| formula | space group | system | theory | calculated minimum vertical band gap [eV] | experiment |
|---|---|---|---|---|---|
| WSSe | Pm | - | GLLB-SC | 1.907 | WSSe (alloy, P63/mmc): optical gap 1.77 eV (1 layer, micro-photoluminescence peak) |
| alpha-germanium(II) sulfide | - | atomically thin sheet, 2 monolayers | LDA (VWN) | 1.317 | bulk GeS (Pnma): smallest direct gap 1.7 eV (single crystal, 20 K, photoreflectance) |